{"compound": "1T-RhTe2", "system": "Br replacing Te (Br_Te), 1 in 18", "method": "PBE+D3(BJ)", "lattice parameter along the a axis [angstrom]": 3.912, "c [angstrom]": 5.263, "mean distance between the dopant and its 3 nearest neighbours [angstrom]": 2.636, "relative change in volume per atom [%]": -0.235}
{"compound": "rutile ZnF2", "measured": "volume = 11.56 Å³/atom (293 K, diffraction)", "method": "MACE-MPA-0 (machine-learned potential)", "atomic volume [Å^3/atom]": 12.3}
{"compound": "ordered SnSe0.75S1.25", "system": "isolated sheet", "method": "RPBE+D3", "remark": "doubtful", "valence band maximum below the vacuum level [eV]": 6.22}
{"compound": "PtGe4", "space_group": "P4/nbm", "method": "DFT-PBEsol", "atomic volume [Å^3/atom]": 17.6}
{"compound": "orthorhombic GeSe", "measured": "formation enthalpy = -50.3 kJ/mol (298.15 K, fluorine combustion calorimetry)", "method": "DFT-r2SCAN", "remark": "doubtful: it includes the strain energy of another functional's geometry", "formation energy per atom [eV atom⁻¹]": -0.19}
{"compound": "RuRh (100) surface", "space_group": "C2", "system": "5.7 Å film", "method": "DFT-PBEsol", "E_vac − E_F [eV]": 4.86}
{"compound": "In2AlP3 (10-10) surface", "space_group": "P-3m1", "system": "13.2 Å film", "method": "DFT-r2SCAN", "density of states within about 0.2 eV of the Fermi energy [states/eV per atom]": 0.238}
{"compound": "TiSiO4", "space_group": "Cmmm", "system": "neutral O vacancy (V_O) (next to 1 Si and 2 Ti), 24-atom cell, from the pure elements", "method": "DFT-PBE", "remark": "doubtful: it includes the strain energy of another functional's geometry", "formation energy E_f [eV]": 4.59}
{"compound": "scheelite-type LuVO4 (001) surface", "space_group": "I41/a", "system": "5.5 Å film", "method": "DFT-PBEsol", "surface energy per unit area [J/m^2]": 0.74}
{"compound": "CoNiB", "space_group": "Fmmm", "method": "MACE-MPA-0 (machine-learned potential)", "atomic volume [Å^3/atom]": 8.7}
{"compound": "In2Ga3P5", "space_group": "Cm", "system": "(010) surface, 8.0 Å film", "measured": "Ga0.6In0.4P (alloy, F-43m): optical gap = 1.85 eV (continuous film 3-3.5 nm thick on GaP(111), made by In ion implantation and annealing, optical absorption edge extrapolation)", "method": "DFT-PBE", "calculated min. direct gap [eV]": 1.503}
{"compound": "InSb", "system": "film, in (110) orientation,, about 12 Å thick, with N for the outermost Sb", "method": "DFT-PBE", "average nearest-neighbor distance ⟨d_NN⟩ [angstrom]": 2.442, "distance between the outermost atomic planes [angstrom]": 5.987, "nearest-neighbour separation between a substitutional atom and the host film [angstrom]": 2.052}
{"compound": "alpha-CdSO4", "space_group": "Pmn21", "system": "(100) surface, 9.8 Å film", "method": "PBE+D3", "calculated energy band gap [eV]": 3.00}
{"compound": "4H-PbI2", "system": "isolated sheet, 2 layers", "method": "PBE+D3(BJ)", "electron affinity (EA) [eV]": 3.80}
{"compound": "Mg5Zn2O7", "space_group": "C2/m", "system": "In replacing Zn (In_Zn), 1 in 6", "method": "DFT-PBEsol", "substitution energy [eV]": 2.19}
{"compound": "In3As2Sb", "space_group": "P3m1", "system": "(11-20) surface, 6.6 Å film", "method": "MACE-MPA-0 (machine-learned potential)", "surface energy per unit area [J/m^2]": 0.43}
{"compound": "InAl4P3As2", "space_group": "Cm", "system": "neutral P vacancy (V_P) (next to 3 Al and 1 In), 30-atom cell, from the pure elements", "method": "SCAN", "remark": "doubtful: it includes the strain energy of another functional's geometry", "formation energy E_f [eV]": 4.18}
{"compound": "Ti2NbAl5", "space_group": "Pmm2", "system": "neutral Nb antisite on the Al site (Nb_Al) (site 2 of 5), under -3% of biaxial strain in the (100) plane ({100} on the underlying tetragonal axes), 32-atom cell", "method": "DFT-PBE", "density of states within about 0.4 eV of the Fermi energy [states/eV per atom]": 0.588}
{"compound": "Ti4PdPt3Sn3Si", "space_group": "R3m", "method": "PBE0", "remark": "doubtful: it includes the strain energy of another functional's geometry", "enthalpy of mixing ΔH_mix from the P-43m end members Ti4PdPt3Sn4 and Ti4PdPt3Si4 [meV per atom]": 17.17}
{"compound": "PbF4", "space_group": "I4/mmm", "system": "isolated sheet, 2 layers", "method": "DFT (LDA)", "electron affinity (EA) [eV]": 8.39}
{"compound": "TaW2MoSe8", "space_group": "Pmm2", "system": "neutral W vacancy (site 2 of 2), 24-atom cell", "method": "DFT-PBE", "density of states within about 0.4 eV of the Fermi energy [states/eV per atom]": 0.581}
{"compound": "LiHg3", "space_group": "P63/mmc", "system": "Cu replacing Li (Cu_Li), under +1.2% of biaxial strain in the (0001) plane, 1 in 6", "method": "DFT-PBEsol", "density of states within about 0.4 eV of the Fermi energy [states/eV per atom]": 0.275}
{"compound": "B32 LiZn", "method": "DFT (LDA)", "density of states within about 0.2 eV of the Fermi energy [states/eV per atom]": 0.306, "average v_F [10⁵ m/s]": 10.05}
{"compound": "InGaSbP", "space_group": "R3m", "method": "DFT-PBE", "remark": "doubtful: the cell and its end members may not have kept one structure", "enthalpy of mixing ΔH_mix from the R3m end members InGaP2 and InGaSb2 [meV per atom]": 6.148}
{"compound": "IrCuAl4", "space_group": "I422", "method": "MACE-MPA-0 (machine-learned potential)", "bulk modulus [GPa]": 153}
{"compound": "ordered Al0.4Ga0.6As", "space_group": "Cm", "system": "Ge replacing Al (Ge_Al) (site 2 of 2), 1 in 6", "method": "DFT-PBEsol", "remark": "doubtful: it includes the strain energy of another functional's geometry", "substitution energy [eV]": 1.49}
{"compound": "ZrTaSi4", "space_group": "F222", "method": "PET-OMat-S (machine-learned potential)", "atomic volume [Å^3/atom]": 15.6}
{"compound": "TlGaSSe", "system": "As replacing S (As_S) in a sheet, 25% As", "method": "rVV10", "remark": "doubtful", "E_vac − E_F [eV]": 5.80}
{"compound": "HgZnSSe", "space_group": "Pmm2", "system": "Cl replacing Se (Cl_Se), 1 in 8", "method": "WC", "remark": "doubtful: it includes the strain energy of another functional's geometry", "substitution energy [eV]": 0.16}
{"compound": "Ta2NbP3 (10-10) surface", "space_group": "P-62m", "system": "19.7 Å film", "method": "DFT-PBEsol", "calculated energy band gap [eV]": 0.00}
{"compound": "Cd5Zn3S4Se4", "space_group": "Cm", "system": "Ga replacing Cd (Ga_Cd) (site 1 of 5), 20% Ga", "method": "PBEsol+D3", "calculated energy gap between occupied and unoccupied states [eV]": 0.000}
{"compound": "Sc2In", "space_group": "P63/mmc", "system": "neutral Sc vacancy (14-fold site), 36-atom cell, Sc-rich", "method": "PET-OMAD-S (machine-learned potential)", "formation energy E_f [eV]": 1.35}